{"compound": "Ag-In compound AgIn", "space_group": "Pm-3m, cubic", "method": "r²SCAN", "theoretical bandgap energy [eV]": 0.0}
{"compound": "brownmillerite In2Sr2O5", "method": "G0W0 with spin-orbit coupling", "theoretical bandgap energy [eV]": 2.9}
{"compound": "Bi2SbSe3", "space_group": "P-3m1, trigonal", "method": "HSE", "theoretical bandgap energy [eV]": 0.0}
{"compound": "Sr2Ba2As2O", "space_group": "I4/mmm, tetragonal", "method": "HSE", "theoretical bandgap energy [eV]": 1.2}
{"compound": "HfZr3O8", "space_group": "P-1", "method": "HSE", "theoretical bandgap energy [eV]": 5.3}
{"compound": "B32AsN31", "space_group": "Imm2", "method": "HSE06+D3", "theoretical bandgap energy [eV]": 4.1}
{"compound": "pyrochlore In2Mn2O7", "method": "HSE", "theoretical bandgap energy [eV]": 2.6}
{"compound": "sodium thallium gadolinium chloride Na2TlGdCl6", "space_group": "P21, monoclinic", "method": "HSE", "theoretical bandgap energy [eV]": 5.4}
{"compound": "potassium beryllium oxide K2BeO2", "space_group": "P21/c, monoclinic", "method": "an optimally tuned hybrid", "theoretical bandgap energy [eV]": 6.3}
{"compound": "sodium samarium selenide NaSmSe2", "space_group": "R-3m, rhombohedral", "method": "HSE", "remark": "4f levels left out", "theoretical bandgap energy [eV]": 2.5}
{"compound": "ZnIn2SnAs4", "space_group": "I-42m", "method": "HSE", "theoretical bandgap energy [eV]": 0.5}
{"compound": "cadmium zinc selenide CdZn4Se5", "space_group": "I-4m2, tetragonal", "method": "DD-r2SCANH with spin-orbit coupling", "theoretical bandgap energy [eV]": 2.4, "experimental value": "Cd0.2Zn0.8Se (alloy, zincblende, F-43m): band gap 2.37 eV (film, 300 K, spectroscopic ellipsometry)"}
{"compound": "NaUF6", "space_group": "Fm-3m", "method": "HSE", "theoretical bandgap energy [eV]": 4.4}
{"compound": "In17RhSe27", "space_group": "P1", "method": "HSE", "theoretical bandgap energy [eV]": 1.3}
{"compound": "TiTaSbO6", "space_group": "Pna21", "system": "start: r²SCAN", "method": "GW (G0W0 from r2SCAN)", "theoretical bandgap energy [eV]": 3.8}
{"compound": "yttrium gallium oxide Y3GaO6", "space_group": "R-3, rhombohedral", "method": "HSE", "theoretical bandgap energy [eV]": 5.9, "experimental value": "Y3GaO6 (Cmc21): band gap 5.49 eV (powder, UV-visible absorption)"}
{"compound": "ZnIO4H", "space_group": "Cc, monoclinic", "method": "DD-r2SCANH with spin-orbit coupling", "theoretical bandgap energy [eV]": 6.3}
{"compound": "thallium mercury telluride Tl2Hg3Te4", "space_group": "C2/c, monoclinic", "method": "r2SCAN+rVV10", "theoretical bandgap energy [eV]": 1.0, "experimental value": "optical gap 0.9 eV (at an unstated temperature)"}
{"compound": "Zn5TeSe4", "space_group": "I-4m2", "method": "HSE", "theoretical bandgap energy [eV]": 2.1}
{"compound": "tantalum tin carbide Ta3SnC", "space_group": "Cmcm, orthorhombic", "method": "r²SCAN", "theoretical bandgap energy [eV]": 0.0}
{"compound": "Sc12Al11AsN24", "space_group": "Pm", "system": "start: r²SCAN", "method": "GW (G0W0 from r2SCAN)", "theoretical bandgap energy [eV]": 3.0}
{"compound": "orthorhombic CoLa2O4", "method": "HSE", "theoretical bandgap energy [eV]": 3.1}
{"compound": "CdZn15Nb8N24", "space_group": "P1", "method": "r2SCANh", "theoretical bandgap energy [eV]": 3.0}
{"compound": "Pd-Pt-Bi compound Pd2PtBi", "space_group": "Pmma, orthorhombic", "method": "r2SCAN+rVV10", "theoretical bandgap energy [eV]": 0.0}